DFT results

With PBEsol, we obtain for the barium nickel sulfide BaNiS$_2$ in P4/nmm, no. 129 an enthalpy of formation of -1.30 eV atom⁻¹. Calculations on the manganese zinc arsenide MnZn$_2$As$_2$ in Pmmn, no. 59 with r2SCAN+rVV10 yield an enthalpy of formation of -0.26 eV atom⁻¹. With PBE, we obtain for the barium dysprosium nickel oxide BaDy$_2$NiO$_5$ in Immm, no. 71 a modulus of elasticity in shear of 67 GPa and a Young modulus of 172 GPa. Calculations on Cs$_2$KO$_8$RbRu$_2$ in P-3m1, no. 164 with r²SCAN yield a net spin moment of 0.00 μB per atom. With PBE, we obtain for SbSI (antimony sulphoiodide) in Pnma, no. 62 a net spin moment of 0.00 μB per atom. With r²SCAN, we obtain for Sc$_2$Hf$_6$Zr intermetallic in Cmcm, no. 63 a net spin moment of 0.00 μB per atom. Calculations on perovskite GaO$_3$Y with r²SCAN yield a sulfidation energy with H$_2$S of -0.35 eV per H₂S. With PBEsol+U+V, we obtain for Co3(PO4)2(OH)2 in P-1 (element: Co) an average Hubbard interaction ⟨U⟩ by the linear-response (LR) method of 8.33 eV, a linear-response inter-site V averaged over the ligands of 1.16 eV and a fraction of d character at the top of the valence band in PBEsol+U+V of 8 %. With HSE06, we obtain for the lithium lutetium silver oxide Li$_7$Lu$_8$AgO$_{16}$ in Cm, no. 8 a net spin moment of 0.00 μB per atom. With r2SCAN+U+rVV10, we obtain for the lithium titanium chloride LiTiCl$_3$ in C222, no. 21 a volume of 20.6 A^3/atom. Calculations on rock-salt lutetium monotelluride in Fm-3m, no. 225 with r²SCAN yield a crystal density of 9.21 g/cm^3, a cohesion energy of 4.53 eV atom⁻¹ and a DOS(E$_F$) of 0.54 per eV per atom. Calculations on the tungsten rhenium osmium boride WReOs$_2$B$_2$ in P3m1, no. 156 with r²SCAN yield a net spin moment of 0.00 μB per atom. With r2SCAN+rVV10, we obtain for Na2SiB3 in R-3m a volume of 14.6 A^3/atom. Calculations on the cesium lithium vanadium oxide Cs$_2$LiVO$_4$ in Cmc2$_1$, no. 36 with r2SCAN+rVV10 yield a modulus of elasticity in shear of 12 GPa and a Young modulus of 34 GPa. Calculations on the sodium cadmium fluoride NaCdF$_3$ in Pnma, no. 62 with r²SCAN yield an enthalpy of formation of -2.65 eV atom⁻¹. Calculations on the vanadium tungsten iodide V$_2$WI$_{12}$ in P-31m, no. 162 with r2SCAN+rVV10 yield a highest magnetic moment on any atom of 1.97 μ_B and a μ_0M_s of 0.00 T. With r²SCAN, we obtain for Mg2MnH7 in P-421m a calculated energy band gap of 2.28 eV. Calculations on the potassium copper niobium selenide K$_2$CuNbSe$_4$ in Fddd, no. 70 with r2SCAN+rVV10 yield an enthalpy of formation of -1.08 eV atom⁻¹. Calculations on GeTeY in P4/nmm, no. 129 with PBE yield a net spin moment of 0.00 μB per atom. With an optimally tuned hybrid with spin-orbit coupling, we obtain for Ca3AsN in Pnma a calculated energy band gap of 2.01 eV. With r²SCAN, we obtain for the strontium zinc fluoride Sr$_2$ZnF$_6$ in Cmce, no. 64 a net spin moment of 0.00 μB per atom. With r²SCAN, we obtain for the calcium titanium fluoride Ca$_5$Ti$_3$F$_{16}$ in R-3m, no. 166 a calculated lowest direct bandgap of 1.91 eV. With r²SCAN, we obtain for the rubidium silver selenide RbAg$_5$Se$_3$ in P4/nbm, no. 125 a net spin moment of 0.00 μB per atom. With HSE06, we obtain for the potassium manganese palladium fluoride K$_2$MnPdF$_6$ in Fm-3m, no. 225 a net spin moment of 0.30 μB per atom. Calculations on the lithium vanadium beryllium hydride Li$_2$VBeH$_6$ in P2$_1$, no. 4 with r²SCAN yield a crystal density of 1.57 g/cm^3 and a cohesion energy of 2.85 eV atom⁻¹. With r²SCAN, we obtain for Na$_3$Au$_5$Ga$_7$ intermetallic in C2, no. 5 (no spin) an enthalpy of formation of -0.29 eV atom⁻¹. Calculations on the cesium silver titanium sulfide CsAg$_3$TiS$_4$ in P-43m, no. 215 with r2SCAN+rVV10 yield a net spin moment of 0.00 μB per atom. With r²SCAN, we obtain for TaP in P-6m2 a bulk elastic modulus of 211 GPa. Experiment gives TaP (I41md) a bulk modulus of 225 GPa (synchrotron XRD in a diamond anvil cell). With r²SCAN, we obtain for K$_2$CO$_3$ (salt of tartar) in P6$_3$/mmc, no. 194 a net spin moment of 0.00 μB per atom. Calculations on Ti$_3$Mn$_8$Al$_5$ intermetallic in I4/mmm, no. 139 with r²SCAN yield a volume of 14.2 A^3/atom. With r2SCAN+U, we obtain for the potassium cobalt vanadium oxide K$_2$CoVO$_5$ in P2$_1$, no. 4 a net spin moment of 0.00 μB per atom. Calculations on CLiMgN$_5$ in P2$_1$/m, no. 11 with r²SCAN yield a net spin moment of 0.00 μB per atom.